Computed values

Calculations on mullite-type Bi₂Ga₄O₉ with r²SCAN yield a ΔH_f of -1.8 eV atom⁻¹. Calculations on the (061) face of W₃B₂ in No. 65 with r²SCAN yield a surface energy σ of 3.2 J/m2. Experiment gives ZnSe (F-43m) a volume of 22.55 Å³/atom (diffraction). With r²SCAN, we obtain for ZnSe a mean atomic volume of 23 Å^3/atom. Experiment gives ScCo2 (Fd-3m) a volume of 13.63 Å³/atom (diffraction). With r²SCAN, we obtain for ScCo₂ in No. 227 a mean atomic volume of 14 Å^3/atom. Calculations on BaZn₂(AsO₄)₂ in No. 14 with Boltzmann equation in r²SCAN yield a coherence fraction κ_C/(κ_P + κ_C) at room temperature from r2SCAN BTE calculations of 29.85 %, a lattice thermal conductivity anisotropy ratio κ_max/κ_min at room temperature (BTE, r2SCAN) of 1.27 and a r2SCAN BTE mode-averaged phonon linewidth normalized by frequency at room temperature of 4.33 %. With r²SCAN, we obtain for Fe₃B₂ in No. 65 a ΔH_f of -0.2 eV atom⁻¹. With r²SCAN, we obtain for Mg₂Si₂As₃P in No. 5 a lattice contribution to the thermal conductivity at room temperature, maximized over direction (Boltzmann equation, r2SCAN functional) of 18.30 W/(m·K) and a κ_L(isotopically pure)/κ_L(natural) − 1 (r2SCAN, 300 K) of 1.0 %. Calculations on ZnMnCl₄ in No. 14 with r²SCAN+U+rVV10 yield a volumetric mass density of 3.12 g/cm³ and a decomposition energy (negative if stable) of 27 meV/atom. With r²SCAN, we obtain for GaGeTe in No. 166 a ΔH_f of -0.3 eV atom⁻¹. Calculations on SrPd₃As₂ in No. 12 with r²SCAN yield a mean atomic volume of 19 Å^3/atom. With r²SCAN, we obtain for Nd₄Pd₃Ga in No. 25 a Fermi-surface variation of the superconducting energy gap Δ calculated with r2SCAN of 101 %, a ξ_0 (clean limit, r2SCAN) of 345 nm, a clean-limit London penetration depth (r2SCAN) of 80 nm, a r2SCAN-calculated λ × mean-squared phonon energy of 56 meV² and an electron-phonon-coupling-weighted log-average phonon energy of 8.3 meV. With r²SCANh, we obtain for Nb₁₂O₂₉ in No. 12 a ΔH_f of -2.9 eV atom⁻¹.